Ti2Te (C2/m) by GGA-PBEsol → calculated band gap 0.00 eV
In4NAsSb2 (P3m1) by GGA-PBEsol → formation energy 0.15 eV per atom
ordered SbP1.5As0.5Ga (P3m1) by r2SCAN+D3(BJ) (remark: doubtful: it includes the strain energy of another functional's geometry) → formation energy -0.01 eV per atom
Cr3Ru4Zn (R-3m) by PET-OMat-S (machine-learned potential) → volume 13.3 Å³ per atom
In6AlN7 (I4/mmm) by mBEEF → calculated smallest direct gap 0.935 eV
Mo2P (dimolybdenum phosphide) (I4/mcm) by HSE → calculated band gap 0.00 eV
ordered MgCd0.25Hg0.75LaIn (P-43m) by PET-OMat-S (machine-learned potential) (remark: without LO-TO splitting) → highest zone-center phonon frequency 171 cm⁻¹
Zr3Si5C8 (P3m1) by GGA-PBEsol → formation energy -0.02 eV per atom
CaPb2Hf3O9 (Cmmm), at 1.5 GPa by r²SCAN → lattice constant a 5.797 Å, lattice constant b 17.35 Å, lattice constant c 4.082 Å, density 9.175 g/cm³, mean distance to the nearest neighbour 2.178 Å, shortest distance from Hf to its first shell of neighbours 2.034 Å
ordered Mg0.125Zn0.875O (P3m1) by LAK → hole mass (harmonic mean over directions) 0.743 m_e
HgS (mercury sulfide) (R3m) by DFT-LDA → volume 24.9 Å³ per atom [experimental value: HgS (F-43m): volume = 25.05 Å³/atom (diffraction)]
AgBC4N4 (P-43m), +1.6% biaxial strain in the (001) plane by HSE → density 1.907 g/cm³, mean distance to the nearest neighbour 1.307 Å, shortest distance from N to its first shell of neighbours 1.151 Å, longest distance from N to its first shell of neighbours 1.151 Å, strain normal to the (001) plane -2.849 % [experimental value: unstrained AgBC4N4 (cubic, P-43m): density = 1.964 g/cm³ (X-ray density)]
C6H6Cl6FeO9Ru2 (P-1), at 1.5 GPa by HSE → calculated band gap 3.13 eV
ordered PbZnSe0.5Te1.5 (P3m1) by GLLB-SC → calculated smallest direct gap 2.074 eV
LiRhSi2 (P21/m) by HSEsol → volume 13.8 Å³ per atom
VPt2Se6 (P-3m1) by r2SCAN+D3(BJ) → density 8.091 g/cm³, mean distance to the nearest neighbour 2.513 Å, lattice constant a 3.668 Å, lattice constant c 16.12 Å, mean distance from the Se site to its 3 nearest neighbours 2.514 Å